Calculated properties

WC gives AlBNP (space group #156) a theoretical bandgap of 1.24 eV.

PBE gives W₆Mo (space group #2) a theoretical bandgap of 0.00 eV.

SCAN predicts that Zr₃Sn₃N₈ (space group #166) has a theoretical bandgap of 0.42 eV.

PBE gives the (101) surface plane of beta-BaZn₂As₂ (space group #139) (3.9 Å film) a theoretical bandgap of 0.89 eV. Experimentally, bulk BaZn2As2 (tetragonal ThCr2Si2-type (beta), I4/mmm) has a band gap of 0.23 eV (ceramic, four-probe dc conductivity).

HSE06@PBE gives the (001) surface plane of ordered Ge₀.₅Si₀.₅O₂ (space group #4) (21.4 Å film) a theoretical bandgap of 4.66 eV.

WC gives NiPd₃Pt₂Si₃ (space group #38) a theoretical bandgap of 0.00 eV.

WC gives the (010) surface of MgMnS2 (space group Cm) (7.3 Å film) (remark: not the ground state) a theoretical bandgap of 0.61 eV.

r2SCAN gives InGaP2 (space group P3m1) a theoretical bandgap of 1.07 eV. Experiment gives Ga0.5In0.5P (alloy, F-43m) a band gap of 1.9 eV (298 K, direct, random alloy (disordered Ga/In)).